Calculated properties

According to the study of adsorption in the RPA (on RPBE's orbitals and r2SCAN's structures), the (010) surface of K2BeSiS4 [P2/c, No. 13] (sites: 1) has an adsorption energy of H2O in the random phase approximation of -0.57 eV.
At the r2SCAN meta-GGA level, EuWO4 [I41/a] shows a maximum on-site magnetic moment of 6.66 μB, a spontaneous magnetization of 0.96 T and a min(E_non-FM) − E_FM of 5 meV per magnetic atom.
According to r2SCAN+U ΔSCF, scaled to measurement, Ca3Y2Si3O12 [I41/acd, No. 142] has an estimated E_abs (Ce³⁺, lowest 4f→5d) of 2.44 eV.
At the r2SCAN meta-GGA level, SnAs2O5 [C2/c] shows a mean atomic volume of 14 Å^3/atom.
At the r2SCAN meta-GGA level, CuAlGe2P4 [Pc] shows a net magnetic moment μ of 0.0 Bohr magnetons per atom.
At the r2SCAN meta-GGA level, the (01-15) surface of Sr3Ge2Te6 [R-3c] shows a surface formation energy of 0.3 J/m^2.
At the r2SCAN meta-GGA level, Ti2WO [P4/nmm, No. 129] shows a modulus of elasticity in shear of 106 GPa and a Young's modulus of elasticity of 271 GPa.
At the r2SCAN meta-GGA level, the (111) surface of Y3Pt4Al7 [C2/m, No. 12] shows a surface formation energy of 1.6 J/m^2.
According to r2SCAN meta-GGA, YMg3BeB15 [Pm, No. 6] has a modulus of elasticity in shear of 105 GPa and a Young's modulus of elasticity of 257 GPa.
According to r2SCAN meta-GGA, BaLaW2ON5 [Cm] has a mass density of 8.95 g/cm3 and an E_coh of 6.22 eV per atom.
At the r2SCAN+rVV10 level, Yb4Mg2Sb2S3 [P-3m1] shows a net magnetic moment μ of 0.0 Bohr magnetons per atom.
According to r2SCAN+rVV10, Ba5Bi2S2 [Cmc21] has a compression modulus of 29 GPa.
At the r2SCAN meta-GGA level, the (10-1) surface of edgarbaileyite (Hg6Si2O7) shows a surface formation energy of 0.4 J/m^2.
According to vdW-DF-cx, silicon monoselenide [Cmc21, No. 36] has a mass density of 3.73 g/cm3 and an E_compound − E_competing phases of 39 meV per atom.
According to r2SCAN+rVV10, La3Pt3Bi4 [I-43d, No. 220] has a net magnetic moment μ of 0.0 Bohr magnetons per atom.
According to HSE06 hybrid DFT, Sn6SiO8 [P63mc, No. 186] has a theoretical electronic band gap of 2.6 eV.
When AgF (Fm-3m) is measured, the volume is 14.89 Å³/atom (diffraction). According to r2SCAN meta-GGA, silver fluoride [P63/mmc, No. 194] has a mean atomic volume of 14 Å^3/atom.
At the r2SCAN+rVV10 level, NaBi2 [P-421m, No. 113] shows a net magnetic moment μ of 0.0 Bohr magnetons per atom.
According to HSE06 hybrid DFT, Na2Sr3(O2)4 [C2/c, No. 15] has a theoretical electronic band gap of 4.6 eV.
At the r2SCAN meta-GGA level, the (01-15) surface of sodium lanthanum titanate [R32, No. 155] shows a surface formation energy of 1.0 J/m^2.
At the r2SCAN meta-GGA level, the (20-1) surface of Hf2ZrNi2 [C2/m, No. 12] (non-spin-polarized) shows a vacuum work function of 3.2 eV.
At the PET-MAD level, the (40-41) surface of Ce3Y5O13 [R-3] shows a MLIP molecular adsorption energy of CH4 (MLIP-relaxed structures) of -0.32 eV.
According to HSE06 with spin-orbit coupling where it matters, at 300 K, BaPbS2 [R-3m] has a density of states effective mass of holes calculated with the HSE06 hybrid functional of 0.80 m₀.
At the the RPA on parting layers (on PBEsol's orbitals, with r2SCAN+D4's spacing and relaxation) level, Bi(OH)2F [Pmmn] shows an E_exf (RPA) of 32.7 meV Å⁻².
According to r2SCAN meta-GGA, Nb2Mo2MnBeAlSi [Ima2] has a modulus of elasticity in shear of 127 GPa and a Young's modulus of elasticity of 311 GPa.
According to r2SCAN meta-GGA, YWB4 [Pbam, No. 55] has a net magnetic moment μ of 0.0 Bohr magnetons per atom.
At the r2SCAN+rVV10 level, Ba3Ge2Si2Te [Cm, No. 8] shows a modulus of elasticity in shear of 11 GPa and a Young's modulus of elasticity of 30 GPa.
At the r2SCANh level, Sr23CePoTe7O48 [P-1, No. 2] shows a mean atomic volume of 15 Å^3/atom.
According to r2SCAN meta-GGA, the (311) surface of Sc2ZrGe3 [Cmcm, No. 63] has a surface formation energy of 1.2 J/m^2.
According to r2SCAN meta-GGA, the (110) surface of TaNb4S4 [I4/m, No. 87] has a r2SCAN energy change on adsorption of H2 without dissociation of -0.34 eV.
According to r2SCAN meta-GGA, IrPtZnAl [F-43m, No. 216] has a ΔE_f of -0.7 eV per atom.
At the HSE06 hybrid DFT level, monoclinic copper germanium sulfide [Cc, No. 9] shows a mean atomic volume of 19 Å^3/atom.